Computed values

At the PBEsol level, the (11$\bar{2}$0) CdMnSe$_2$ surface (R3m) (thickness t = 4.3 Å) shows a largest on-site spin moment of 4.251 μB.

At the r2SCAN+D3(BJ) level, Ta substituting for Zr (site 1 of 2) in HfZr3O8 (I-42m) (1 in 12) (remark: doubtful: differences from other cells or methods may come from unequal k-meshes, smearings or other settings) shows a largest on-site spin moment of 0.374 μB.

At the LDA level, MnPS3 (C2/m) (remark: not the ground state) shows a largest on-site spin moment of 4.612 μB. As measured, it has an ordered moment of 4.43 μB (for Mn, by neutron diffraction).

At the LDA level, H$_4$MnO$_2$Br$_2$ (C2/m) (remark: not the ground state) shows a largest on-site spin moment of 4.787 μB.

According to optB86b-vdW, Ta4MnS8 (P63/mmc) has a largest on-site spin moment of 3.835 μB. Experimentally, Mn0.25TaS2 (alloy) has an ordered moment of 4.2 μB (for Mn, 4.2 K).

At the LDA level, indium incorporated on the zinc sublattice in zinc-blende ZnSe (1-in-16 replacement) shows a largest on-site spin moment of 0.297 μB.

According to PBE, P substituting for O (next to 1 Cd and 3 Zn) in CdZnO2 (R3m) (7.14% P) has a largest on-site spin moment of 0.243 μB.

According to r2SCAN, oxygen incorporated on the phosphorus sublattice (site 1 of 3) in GaAl$_5$P$_3$As$_3$ (P3m1) (1-in-9 replacement) has a largest on-site spin moment of 0.142 μB.

At the LDA level, an atomically thin sheet of VSnS$_2$Se$_2$ (Pm) (1L) (remark: doubtful) shows a largest on-site spin moment of 0.936 μB.

At the SCAN level, a neutral magnesium vacancy defect in wurtzite MgTe (36 atoms/cell) shows a largest on-site spin moment of 0.233 μB.

At the PBE level, neutral interstitial hydrogen in rutile MgF$_2$ (24 atoms/cell) (remark: doubtful) shows a largest on-site spin moment of 0.608 μB.

At the r2SCAN level, a neutral Ge vacancy in MgGeCS (Pmm2) (32-atom cell) (remark: doubtful) shows a largest on-site spin moment of 0.725 μB.

According to PW91, cubic elpasolite Rb$_2$KCrF$_6$ has a largest on-site spin moment of 2.771 μB.

At the LDA level, Mn$_2$HfTiO$_6$ (R3) shows a largest on-site spin moment of 4.041 μB.

According to HSEsol, zinc-blende GdO has a largest on-site spin moment of 7.015 μB.

According to PBEsol, a film, in (11$\bar{2}$0) orientation, of TaN (about 9 Å thick, with vanadium in place of the outermost tantalum) (remark: doubtful) has a largest on-site spin moment of 1.163 μB.